Computed values

AuGe4K3 (space group Pmmn, #59) was studied in r²SCAN, where its cell volume per atom equals 30.4 A^3/atom. In experiments on AuGe4K3 (Pmmn), the volume is 30.13 Å³/atom (diffraction).
AlGa3Pd4Sr2 (space group P-4m2, #115) was studied in r²SCAN, where its orbital-resolved DOS at EF for Sr 4d (eV⁻¹ per Sr atom) equals 0.45, its orbital-resolved DOS at EF for Pd 4d (eV⁻¹ per Pd atom) equals 0.26, its orbital-resolved DOS at EF for Ga 4s (eV⁻¹ per Ga atom) equals 0.078, its orbital-resolved DOS at EF for Ga 4p (eV⁻¹ per Ga atom) equals 0.58 and its orbital-resolved DOS at EF for Al 3p (eV⁻¹ per Al atom) equals 0.66.
Within r2SCAN shifted to the HSE06 gap + spin-orbit coupling, TlHgPF6 (space group Cm) is found to have a theoretical excess of the optical onset over the energy gap of 0.89 eV, a threshold energy for direct absorption of 10 per micrometer of 3.41 eV, an α_dir(589 nm) of 0.00 per μm and an ideal solar conversion efficiency of a 0.5 micron thick PV cell without phonon-assisted absorption of 1.3 %.
Within r²SCAN, CuRu5Y6 (space group Cmmm, #65) is found to have a C44 of 38.9 GPa, a C55 of 38.8 GPa and a C66 of 56.8 GPa.
CaGa4Ir4La (space group P4/mmm, #123) was studied in r²SCAN, where its nearest-neighbour Ir–Ga distance equals 2.46 Å, its nearest-neighbour Ca–Ir distance equals 3.29 Å and its nearest-neighbour La–Ga distance equals 3.31 Å.
Eu6UO12 (space group R-3) was studied in r²SCAN, where its VBM offset between the two spin channels equals 1.15 eV and its absolute difference between majority- and minority-spin CBM energies equals 1.02 eV.
C2GeSbTi4 (space group P-6m2, #187) was studied in r²SCAN, where its antimony electric field gradient (Vzz) equals -26.1 ×10²¹ V/m², its Sb quadrupolar asymmetry parameter ηQ equals 0.00, its Sb quadrupolar coupling magnitude equals 343 MHz and its highest zero-field quadrupole resonance frequency of the Sb nuclei equals 103 MHz.
Within r²SCAN, AuCu4Pt (space group Immm, #71) is found to have a density of states at the Fermi level with spin-orbit coupling of 0.36 per eV per atom.